Computed values

* InGaTe2 (P-6m2, hexagonal): PBE+D3(BJ) atomic volume 32 A^3/atom
* TiMoN2 (P-3m1): DFT (PBE) atomic volume 10 A^3/atom
* YGaAl2O6 (R32, rhombohedral), R3 ordering, 75% unlike pairs: DFT (PBE) atomic volume 10 A^3/atom
* Sr2HfSnO6 (I4/m, tetragonal), -3% axial strain in the [110] direction: SevenNet-l3i5 (machine-learned potential) atomic volume 14 A^3/atom
* hexagonal molybdenum phosphide: r2SCAN meta-GGA atomic volume 14 A^3/atom; vs experiment: volume 14.35 Å³/atom (diffraction)
* Al2CS (R3m, rhombohedral), (0001) in-plane biaxial strain of -1.2%: DFT (PBE) atomic volume 15 A^3/atom
* hafnium titanate (HfTiO4) (P-4m2, tetragonal): DFT (PBE) atomic volume 11 A^3/atom
* In3AlN4 (R3m, rhombohedral), (0001) in-plane biaxial strain of +1.6%: GFN1-xTB (tight binding) atomic volume 16 A^3/atom
* InSc3O6 (Cm, monoclinic): SevenNet-0 (machine-learned potential) atomic volume 13 A^3/atom
* Ge5SiP6 (Cm, monoclinic): PET-OMAD-S+D3(BJ) (machine-learned potential) atomic volume 18 A^3/atom
* L12 Pt3Fe (Pm-3m): r2SCAN meta-GGA atomic volume 15 A^3/atom; vs experiment: volume 14.42 Å³/atom (diffraction)
* Pb3SnSe4 (P4/mmm, tetragonal): GFN1-xTB (tight binding) atomic volume 25 A^3/atom
* In2NP (R3m, rhombohedral): DFT-LDA atomic volume 20 A^3/atom
* TaNbO4 (Pmmm), +1% uniaxial strain along [010]: DFT (PBEsol) atomic volume 12 A^3/atom
* PbSiP2 (P3m1, trigonal), at 8 GPa: PBE+D3(BJ) atomic volume 21 A^3/atom
* PbSnS2 (R-3m, rhombohedral), (11-20) in-plane biaxial strain of +1.5%: WC atomic volume 25 A^3/atom